First-principles data

Crystal	Symmetry	System	Theory	Remark	Highest Γ-point phonon frequency [1/cm]	lab value
Sr7CaZr8O24	Pm-3m	-	MACE-MPA-0 (machine-learned potential)	without LO-TO splitting	816	-
Sc2YGa2N5	R3m	-	PET-OMat-S (machine-learned potential)	without LO-TO splitting	653	-
AuAg2Sn	Amm2	-	MACE-MPA-0 (machine-learned potential)	without LO-TO splitting	126	-
Mg3HgSeTe3	R3m	-	PET-OMat-S (machine-learned potential)	without LO-TO splitting	269	-
LiPbH3	Pm-3m	-	DFT-PBEsol	without LO-TO splitting	1110	-
Ga2NP	R3m	-	DFT (LDA)	without LO-TO splitting	578	-
alpha-Sn	Fd-3m	-0.8% uniaxial strain along [001]	PBE+D3(BJ)	without LO-TO splitting	182	Sn (alpha (diamond cubic), Fd-3m): highest zone-centre phonon = 196.7 cm⁻¹ (film, 300 K, Raman mapping)
HgZnS2	P3m1	-	DFT-PBEsol	without LO-TO splitting	326	-
CdZnS2	P-4m2	(110) in-plane biaxial strain of +0.5%	DFT-PBE	without LO-TO splitting	291	-
Au4NBr	I-4m2	-	PET-MAD-S 1.6 (machine-learned potential)	without LO-TO splitting	492	-
CsSbF6	R-3	-	SevenNet-l3i5 (machine-learned potential)	without LO-TO splitting	607	-
osbornite (TiN)	-	(001) in-plane biaxial strain of -0.75%	MEAM (force field)	without LO-TO splitting	479	-
Ga2PSb	P-4m2	(001) in-plane biaxial strain of +1.5%	DFT-PBEsol	without LO-TO splitting	314	-
wurtzite BeS	P63mc	-	DFT-PBE	without LO-TO splitting	595	-
Zn2SSe	P-4m2	-	vdW-DF2	without LO-TO splitting	266	-
ZrTiSiGe	Pmm2	-	PET-OMat-S (machine-learned potential)	without LO-TO splitting	349	-
TiW2NbO8	Pmmm	-	MACE-MPA-0 (machine-learned potential)	doubtful: it relaxed to a cell whose proportions differ from the given one's by over 8%; without LO-TO splitting	614	-
InAlN2	I-42d	(001) in-plane biaxial strain of +2.4%	DFT-PBEsol	without LO-TO splitting	676	-
RuGeO4	Cmmm	-	SevenNet-l3i5 (machine-learned potential)	without LO-TO splitting	699	-
ZnS	F-43m	on the lattice of ZnSe	DFT-PBEsol	without LO-TO splitting	209	unstrained ZnS (F-43m): highest zone-centre phonon = 276.9 cm⁻¹ (inelastic neutron scattering at room temperature)
GeSi7	Pmm2	-	PET-OMAD-S (machine-learned potential)	without LO-TO splitting	498	-
Al2AsSb	R3m	-	DFT-PBE	without LO-TO splitting	346	-
C	Fd-3m	(001) in-plane biaxial strain of -1%	DFT-r2SCAN	without LO-TO splitting	1350	unstrained C (diamond, Fd-3m): highest zone-centre phonon = 1332 cm⁻¹ (single crystal, Raman)
WRuIrCo	Pmmm	+1.5% axial strain along [100] at fixed cross-section	DFT-PBEsol	without LO-TO splitting	214	-
Hg3S2Se	P3m1	at 2 GPa	DFT (LDA)	without LO-TO splitting	293	-
GeSi9	I-4	-	DFT-PBE	without LO-TO splitting	495	-
HfTiS4	P-3m1	(0001) in-plane biaxial strain of -2%	PBE+D3(BJ)	without LO-TO splitting	377	-
Ga	Cmce	-1% uniaxial strain along [010]	DFT-PBEsol	without LO-TO splitting	239	unstrained Ga (Cmce): highest zone-centre phonon = 246 cm⁻¹ (Raman scattering)
AgCuCl2	P3m1	(0001) plane strained biaxially by +2.4%, remaining dimensions unchanged	DFT-PBE	without LO-TO splitting	220	-
Al2PSb	R3m	-2% biaxial strain in the (0001) plane	PET-OMat-S (machine-learned potential)	without LO-TO splitting	408	-
TiSiO4	Cmmm	(010) in-plane biaxial strain of +1.6%	DFT-PBE	without LO-TO splitting	806	-
Al4P3As	Amm2	(001) in-plane biaxial strain of +1%	DFT-PBE	without LO-TO splitting	413	-